At the HSE06 level, Pt substituting for Ca in CaSnO3 [R-3] (1 in 6) shows a theoretical widest gap near the Fermi level of 2.441 eV, a theoretical gap between filled and empty levels of 2.441 eV, a net spin moment of the cell of 2 μB and a largest spin moment on one atom of 1.377 μB. Measurements on undoped CaSnO3 (R-3) find a band gap of 4.4 eV (powder, optical absorption). According to GAM, a Se atom occupying a Cl lattice site (Se_Cl) (next to 2 Mn) in MnFr2Cl4 [I4/mmm] (1 in 16) has a theoretical widest gap near the Fermi level of 2.525 eV and a theoretical gap between filled and empty levels of 0.000 eV. According to HSE06, MgLiCl2Br [P2_1/m] has a theoretical widest gap near the Fermi level of 6.190 eV and a theoretical gap between filled and empty levels of 6.190 eV. According to HSEsol, a Si atom occupying a Ge lattice site (Si_Ge) in ZnCdGeO4 [I2_12_12_1] (1 in 4) has a theoretical widest gap near the Fermi level of 3.303 eV and a theoretical gap between filled and empty levels of 3.303 eV.